According to PET-MAD-S 1.6 (machine-learned potential), Zn2Hg3MgS6 [P3m1] has a lowest optical-branch frequency at the BZ center (negative for an imaginary mode) of 19.15 cm-1.

At the r2SCAN meta-GGA level, a nanosheet of VHgSe2S (fixed HgPSe2S cell) shows a calculated minimum direct band gap of 0.667 eV.

According to DFT (PBE), titanium(III) nitride (TiN) (remark: without LO-TO splitting) has a highest phonon wavenumber at q = 0 (without LO–TO splitting) of 507 cm-1.

According to r2SCAN+rVV10, SnMo3S8 [P-6m2] has a calculated bandgap of 0.17 eV.

According to PBE+D3(BJ), zinc monoxide (ZnO) [P42/mnm] (remark: without LO-TO splitting) has a highest phonon wavenumber at q = 0 (without LO–TO splitting) of 564 cm-1. Experiment gives ZnO (P63mc) a highest zone-centre phonon of 551.7 cm⁻¹ (single crystal, 10 K, inelastic neutron scattering).

According to DFT (PBE), Sc2LuLaO6 [P-3m1] (under biaxial strain of +0.5% in the (0001) plane) has a calculated minimum direct band gap of 3.104 eV.

According to PBE+D3(BJ), ordered SnS0.5Se1.5 [P-6m2] (remark: doubtful) has a DOS within ~0.4 eV of EF of 0.392 states/eV per atom.

According to SevenNet-l3i5 (machine-learned potential), PbBiBa2O6 [C2/m] has a mean atomic volume of 16.9 Å3/atom.

According to PET-OMat-S (machine-learned potential), NbTiSi4 [Amm2] has a mean atomic volume of 14.7 Å3/atom.

At the r2SCAN meta-GGA level, WVN [P4/nmm] shows a mean atomic volume of 11.1 Å3/atom.

At the DFT (PBE) level, manganese gallium oxide (MnGa2O4) [Fd-3m] (remark: not the ground state) shows an electron effective mass of 0.19 m_0.

At the PBE0 level, SnMoS4 [P-6m2] shows a calculated bandgap of 1.15 eV.